Simulation summary

crystal; symmetry; system; experimental value; theory; remark; result
EuSnN2; P3m1; (0001) in-plane biaxial strain of -0.8%; -; MACE-MPA-0 (machine-learned potential); -; "energy relative to the unstrained structure 0.139 meV/atom; ⟨σ∥⟩ (tension positive) -0.164 GPa"
SnSi3O8; C2/m; (010) in-plane biaxial strain of -1%; -; GGA-PBEsol; -; mean atomic volume 8.7 Å3/atom
Mg2Si; Fm-3m; -; Debye temperature 578 K (from elastic constants, from measured elastic constants); WC; -; "aggregate compressional wave velocity VP 7.650 km s⁻¹; transverse sound velocity vt of the polycrystalline aggregate 4.795 km s⁻¹; θD from the mean sound velocity 568.8 K"
Ba10N5ClBr4; R-3m; +0.75% uniaxial strain parallel to [11-20]; -; PET-OMAD-S (machine-learned potential); -; "energy relative to the unstrained structure 0.195 meV/atom; σ (uniaxial, tension positive) 0.301 GPa"
cuprostibite (Cu2Sb); -; -0.5% uniaxial strain parallel to [110]; -; r²SCAN; -; strain averaged over the two transverse directions 0.176 %
W3MoS8; Pmm2; (010) in-plane biaxial strain of -1%; Mo0.25W0.75S2 (alloy, P63/mmc): band gap 2.27 eV (1 layer, 300 K, scanning tunnelling spectroscopy); HSE06@PBE; -; calculated electronic band gap 1.34 eV
AlGa3P4; P-43m; -1.2% biaxial strain in the (001) plane; -; GGA-PBEsol; -; "theoretical density 3.752 g/cm^3; mean nearest-neighbour (NN) spacing 2.347 angstrom; d_min(P–first shell) 2.346 angstrom; d_max from P to its first coordination shell 2.351 angstrom; relative change in the (001) interplanar spacing 1.099 %"
CrZn3Fe8O16; C222; -; -; r²SCAN; -; largest local spin magnetic moment μ_spin 4.130 μ_B
Ti3Nb2N5; R-3m; -; -; PET-OMAD-S (machine-learned potential); -; bulk elastic modulus 283 GPa
Mn2CoNi; Pmmm; -; -; GGA-PBEsol; not the ground state; mean atomic volume 10.3 Å3/atom
GdYO2; R3m; -; -; r²SCAN+rVV10; -; net magnetic moment μ 1.97 Bohr magnetons per atom
LiBiO3; R-3c; at 5 GPa; -; revTPSS; -; mean atomic volume 11.7 Å3/atom